Calculated properties

Formula	Symmetry	Case	Functional	Remark	Result	observed
NiPt2Si3Zr3	P3m1	-	TASK	-	calculated band gap 1.2 eV	-
Br5Lu2	P21/m	-	rVV10	-	volume 29 Å³ per atom	-
Mo	Fd-3m	-	DFT (LDA)	-	volume 16 Å³ per atom	Mo (Im-3m): volume 15.59 Å³/atom (diffraction)
AgAuBr4	C2/m	-	PBE0-1/3	-	calculated band gap 2.2 eV	-
Ga2SeTe	P-6m2	-	r2SCAN+D3(BJ)	-	formation energy -0.5 eV per atom	-
Hf3Ni4Ti3Zn2	I4/mmm	ordered I4/mmm structure with 100% unlike-atom pairs	DFT-PBEsol	-	volume 15 Å³ per atom	-
CdPb2SnTe4	P2/m	-	SevenNet-l3i5 (machine-learned potential)	-	lowest optical phonon at the zone centre (negative if imaginary) 26.40 cm⁻¹	-
AlCl4GaHg2	Cm	-	DFT-PBEsol	without LO-TO splitting	highest zone-center phonon frequency 488 cm⁻¹	-